At the PET-MAD-S 1.6 (machine-learned potential) level, orthorhombic MoPt (Pmma, No. 51) (+0.5% [100] uniaxial strain) shows a strain energy per atom of 0.520 meV/atom and a uniaxial stress σ (positive in tension) of 2.217 GPa. At the HSE06 level, tetragonal Ca2HfGeO6 (I4/m, No. 87) shows a calculated density of 6.146 g/cm^3, a mean nearest-neighbour (NN) spacing of 2.015 Å, a lattice constant a of 5.431 Å, a length of lattice vector c of 7.826 Å and a mean bond length between the Hf site and its 6 nearest neighbours of 2.043 Å. According to PBEsol, monoclinic Al4N3As (Cm, No. 8) has a D(E) averaged from about 0.2 eV below to about 0.2 eV above EF of 0.063 states/eV per atom. According to r2SCAN, trigonal Hf9Ta2NbO3 (P-3m1, No. 164) ([0001] axis strained by -2.25%, remaining dimensions unchanged) has a D(E) averaged from about 0.4 eV below to about 0.4 eV above EF of 0.545 states/eV per atom, a strain energy per atom of 9.506 meV/atom and a uniaxial stress σ (positive in tension) of -7.699 GPa. At the TM level, cubic SnSTe (F-43m, No. 216) (keeping the ReSTe lattice) shows a D(E) averaged from about 0.4 eV below to about 0.4 eV above EF of 0.301 states/eV per atom. According to PBEsol, rhombohedral PuB2C (R-3m, No. 166) (+3% isotropic strain within the (10-10) plane) has an average volume per atom of 11.4 Å³/atom. At the PBEsol level, orthorhombic LaY2ScP4 (Cmmm, No. 65) shows an energy per atom referenced to the P2/m atomic arrangement of -33.40 meV/atom. At the PBEsol level, tetragonal ordered Sn0.2Si0.8 (I-4m2, No. 119) (+1% isotropic strain within the (001) plane) (remark: doubtful: the gap is so narrow that the bands may be crossed or inverted) shows a calculated minimum direct band gap of 0.068 eV. At the PBEsol level, Au2CuGa (P4/mmm) shows a D(E) averaged from about 0.2 eV below to about 0.2 eV above EF of 0.287 states/eV per atom, an average Fermi velocity of 10.71 10⁵ m/s, a shear modulus (VRH average) of 22.56 GPa, a polycrystalline Young's modulus (Hill) of 64.46 GPa, a single-crystal elastic constant C11 of 200.8 GPa and a single-crystal elastic constant C12 of 104.5 GPa. At the LDA level, triclinic C5H9NO6S (P-1, No. 2) (+1.5% [001] uniaxial strain) (remark: doubtful) shows a hole conductivity effective mass (directional harmonic mean) of 6.985 m_0. At the PBEsol+SOC level, cubic Hf2Cu6C (Fm-3m, No. 225) shows a D(E) averaged from about 0.2 eV below to about 0.2 eV above EF of 0.817 states/eV per atom. According to PBEsol, cubic Laves phase HfW2 (remark: without LO-TO splitting) has a maximum zone-center phonon frequency (no LO-TO splitting) of 276 cm-1. At the HSE06 level, trigonal BaBe2ZnB2O6F2 (P-3, No. 147) (external pressure of 8 GPa) shows a calculated minimum direct band gap of 8.005 eV. According to HSEsol+SOC, SrCd6ZnAg3 (Amm2) (at 2 GPa) has a D(E) averaged from about 0.4 eV below to about 0.4 eV above EF of 0.349 states/eV per atom. According to PET-OMAD-S+D3(BJ) (machine-learned potential), rhombohedral SbGaS3 (R3m, No. 160) has a shear modulus (VRH average) of 15.56 GPa, a polycrystalline Young's modulus (Hill) of 42.80 GPa, a single-crystal elastic constant C11 of 95.40 GPa, a single-crystal elastic constant C12 of 59.04 GPa, a single-crystal elastic constant C13 of 32.62 GPa and a single-crystal elastic constant C33 of 84.02 GPa. At the r2SCAN level, cubic calcium dihydride (Fm-3m, No. 225) shows an average volume per atom of 13.3 Å³/atom. As measured, CaH2 (Pnma) has a volume of 12.25 Å³/atom (150 K, diffraction).